Simulation summary

According to rSCAN, In2AlBi3 in P3m1 has a density of states within about 0.2 eV of the Fermi level of 0.038 states/eV per atom.
At the PET-OMAD-S (machine-learned potential) level, tetragonal In2CH2 in I-4m2 (remark: without LO-TO splitting) shows a highest zone-center phonon of 1322 cm-1.
According to HSE06@PBE, hexagonal ordered WSe0.5Te1.5 in P-6m2 (ordered, space group P3m1, 0% unlike pairs) has a calculated band gap of 0.73 eV.
According to r²SCAN, cubic HfZn in Pm-3m has a longitudinal speed of sound in a polycrystal of 4.151 km/s, a transverse speed of sound in a polycrystal of 2.163 km/s and an elastic Debye temperature of 276.6 K.
At the HSE06 level, MgHgZn2Te4 in P-4m2 shows a calculated band gap of 1.45 eV.
According to PET-OMat-S (machine-learned potential), cubic CsSb in F-43m has a volume of 89.3 Å³/atom. When CsSb (P212121) is measured, the volume is 46.16 Å³/atom (diffraction).
According to PET-OMat-S+D3(BJ) (machine-learned potential), rhombohedral MgI2 in R-3m ((0001)-plane biaxial strain: -1.5%) has an energy relative to the unstrained cell of 3.093 meV/atom and a mean in-plane stress, positive in tension of -1.032 GPa.
At the MACE-MPA-0 (machine-learned potential) level, tetragonal LaIrGe3 in I4mm ((001)-plane biaxial strain: -1%) shows an energy relative to the unstrained cell of 2.633 meV/atom and a mean in-plane stress, positive in tension of -2.096 GPa.
According to PET-MAD-S 1.6 (machine-learned potential), trigonal TaWMoN3 in P3m1 ((0001)-plane biaxial strain: -1%) has a volume of 10.2 Å³/atom.
At the PBE+U level, rhombohedral Cd4NiO5 in R-3m shows a formation energy of -1.30 eV/atom.
According to CHGNet 0.3.0 (machine-learned potential), cubic ordered Mg0.75Cd0.25 in Pm-3m (+2.4% uniaxial deformation along [001]) has a lowest optical phonon at the zone centre (negative if imaginary) of 56.67 cm⁻¹.
According to Buckingham (force field), TiO2 in P3221 (remark: without LO-TO splitting) has a highest zone-center phonon of 922 cm-1. Measurements on TiO2 (rutile, P42/mnm) find a highest zone-centre phonon of 826 cm⁻¹ (B2g, highest Raman-active mode).